DFT results

[revTPSS] tetragonal cesium lead tribromide [No. 140]: calculated smallest valence-to-conduction band gap at the same k-point = 1.972 eV
[HSE06] hexagonal ScAuGe [No. 186], [11-20] axis strained uniaxially by -1%: V/N = 18.6 Å³/atom; vs experiment: unstrained ScAuGe (P63mc): volume 18.34 Å³/atom (diffraction)
[optB88-vdW] trigonal Mg2Cd2S3Se [No. 156]: calculated band gap = 1.48 eV
[LAK] In4AlP5 [R3m], on the lattice of In4AlAs5: calculated smallest valence-to-conduction band gap at the same k-point = 1.252 eV; vs experiment: Al0.2In0.8P (P63mc): band gap 1.8 eV (nanostructure, 300 K, broad cathodoluminescence peak assigned to the shell)
[rev-vdW-DF2] rhombohedral LiLaTe2 [No. 166]: E_form = -1.38 eV/atom
[r2SCAN+D3(BJ)] 1T-niobium(IV) telluride, [1-100] axis strained uniaxially by -0.5%: DOS within ~0.2 eV of E_F = 0.627 states/eV per atom, mean Fermi velocity ⟨v_F⟩ = 4.577 10⁵ m/s, strain energy = 0.194 meV atom⁻¹, applied uniaxial stress (σ > 0 for tension) = -0.474 GPa
[HSE06] RbRhSe2 [R3m]: calculated band gap = 1.83 eV
[MACE-MPA-0 (machine-learned potential)] monoclinic LiAg2Al3O6 [No. 12]: V/N = 11.1 Å³/atom